As measured, ZnO (P63mc) has a C33 of 211 GPa, a C44 of 42.5 GPa (at room temperature, on a single crystal), a Poisson's ratio of 0.345 (isotropic average of measured elastic constants), a longitudinal speed of sound of 6400 m/s, or 6.4 km/s (hexagonal, point group 6mm, single crystal, extensional mode), a transverse speed of sound of 3 km/s and a Debye temperature of 416 K (wurtzite, extrapolated to 0 K). With PBE, we obtain for zinc oxide a c33 of 202.2 GPa, a c44 of 36.62 GPa, a ν_VRH of 0.357, an isotropic aggregate VP of 5.812 km/s, an isotropic aggregate VS of 2.742 km/s and a Debye temperature from elastic constants of 396.9 K.

With PBEsol, we obtain for CuCsClI in P4/mmm a c33 of 85.33 GPa, a c44 of 2.80 GPa and a ν_VRH of 0.332.

Calculations on ilmenite-type MgSnO3 in R-3 with r2SCAN yield a c33 of 247.0 GPa and a c44 of 76.52 GPa.

Calculations on calcium magnesium nitride in P-3m1 with WC yield a c33 of 162.8 GPa, a c44 of 92.90 GPa, a ν_VRH of 0.200, an isotropic aggregate VP of 8.274 km/s, an isotropic aggregate VS of 5.065 km/s and a Debye temperature from elastic constants of 704.1 K.